When monoclinic PdCo2Sn4 in No. 12 ((100) biaxial strain, ε = -0.8%) is calculated with MACE-MPA-0 (machine-learned potential), the energy relative to the unstrained cell is 1.384 meV/atom and the mean in-plane stress, positive in tension is -1.481 GPa.
When Mg2CdSe3 in C2/m is calculated with PBEsol, the volume is 21.0 Å³/atom.
When rhombohedral Ru3Rh2Co2 in No. 166 is calculated with PBEsol, the net moment is 0.47 μB/atom.
We ran TASK on trigonal Hf2Sn3S4Se6 in No. 156 ((0001) biaxial strain, ε = +0.75%) and found that its hole mass (harmonic mean over directions) is 0.348 m_e.
When hexagonal ordered Sr1.5Ca1.5As2N in No. 189 is calculated with PBEsol, the calculated smallest direct gap is 0.780 eV.
Experimentally, C2H9N11O8 (C2/c) at ambient pressure has a volume of 9.15 Å³/atom (85 K, diffraction). We ran rVV10 on C2H9N11O8 in C2/c (at 1 GPa) and found that its volume is 8.8 Å³/atom.
We ran r2SCAN+D3(BJ) on triclinic SbPSe4 in No. 2 and found that its hole mass (harmonic mean over directions) is 0.939 m_e.
In experiments on Cu (Fm-3m), the volume is 11.81 Å³/atom (diffraction). When hcp copper in No. 194 is calculated with LDA, the volume is 10.9 Å³/atom.